formula & symmetry & method & result & measured \\
\hline
C15H21N2P & P-1 & r²SCAN+rVV10 & N 2p orbital occupancy per atom 4.1; occupied N 2p band centre relative to the VBM -4.28 eV & - \\
MnAg$_2$GeTe$_4$ & Pmn2$_1$ & r²SCAN+rVV10 & highest spin moment in any atom-centred sphere 4.33 Bohr magnetons; energy of the most stable non-altermagnetic spin configuration with respect to the most stable altermagnetic one -6.2 meV per magnetic atom & - \\
MnCaCs$_2$I$_6$ & P$\bar{3}$m1 & r²SCAN+U+rVV10 shifted to the HSE06 gap & E$_{onset}$ (direct absorption, α = 1/μm) 4.09 eV; calculated absorption onset energy minus bandgap 0.31 eV; E$_{onset}$ (direct absorption, α = 10/μm) 4.46 eV; direct absorption coefficient at 589 nm 0.00 per μm; maximum theoretical PV efficiency for a 0.5-micrometer-thick absorber (direct absorption only) 0.1 % & - \\
C11H8IN3O & P-1 & r²SCAN+rVV10 & atomic volume 10.7 Å³/atom & volume 11.51 Å³/atom (298 K, diffraction) \\